Computed values

PbBi3 (Im-3m) by r2SCAN+rVV10, from the Fermi surface → average plasma frequency 7.83 eV
AlBe₂PSe₂ (Cmc2₁) by DFT-HSE06 → theoretical direct gap E_g^dir 3.50 eV, theoretical band-gap energy (incl. SOC) 3.30 eV, theoretical density 3.55 g/cc, E_hull (compound itself excluded from the hull) 45 meV atom⁻¹
InHg (Pm-3m), wavelength: 633, thickness: 10 by DFT-PBEsol → spectrally averaged (400–700 nm) volume-normalised absorption of a small nanosphere in water 6.7 μm² per μm³, spectrally averaged (700–1350 nm) volume-normalised absorption of a small nanosphere in water 2.0 μm² per μm³, average interband ε_2 from 800 to 2500 nm 14.2
NiMo(BO3)2 (R-3), temperature: 300 by r2SCAN+U → four-phonon scattering fraction for heat-carrying modes at 300 K from the Boltzmann transport equation with r2SCAN+U 3.0 %, Λ_50 (r2SCAN+U phonon BTE, 300 K) 51.8 nm, r2SCAN+U isotope effect P = κ_pure/κ_nat − 1 on the lattice thermal conductivity at 300 K 4.1 %
Al₃Sr₂O₆ (I-43m) by DFT-HSE06 → formation energy from the elements -3.04 eV atom⁻¹
germanium selenide (GeSe) (C2/m), carriers: electrons by HSE06 with spin-orbit coupling where it matters, over all directions → average electron effective mass 0.18 m0
Zn4P6N12S (I-43m) by derived from first-order quasi-harmonic phonons in HSE06 (with r2SCAN's k-mesh correction) → adiabatic-to-isothermal elastic relaxation strength at 300 K with the HSE06 hybrid functional 2.12 parts per thousand
Sn₃Yb (Pm-3m) by DFT-r2SCAN → average volume per atom 25.7 Å^3/atom [experiment: volume = 25.68 Å³/atom (diffraction)]
ThPb₅K₃F₁₇ (P1), (011) facet by DFT-r2SCAN → surface energy σ 0.27 J/m^2
Re₂SeS₃ (P-1) by vdW-DF-cx → theoretical density 8.04 g/cc, E_hull (compound itself excluded from the hull) 3 meV atom⁻¹
Zr₂MgO₅ (Cmcm) by a fit to the RPA's screening (on r2SCAN's bands) → screening parameter μ 1.36 Å⁻¹
CoNi4Zn2Si8 (R-3m) by DFT-r2SCAN → K_0 165 GPa
In₂La₄O₉ (P2₁/c) by DFT-r2SCAN → shear modulus G 39 GPa, elastic modulus 104 GPa
AgTlI₂ (I4/mcm) by r2SCAN+rVV10 → net magnetic moment μ 0.00 Bohr magnetons per atom
InN (Pbca) by r2SCAN with the gap of HSE06, with independent particles → film extinction coefficient at 193 nm 1.17, film n at 193 nm 2.07
zinc blende gallium arsenide, carriers: both by PBEsol, with the gap widened to HSE06's → electronic dielectric constant with a scissor shift to the HSE06 band gap 11.5, ε_static (E_g widened to the HSE06 value) 13.5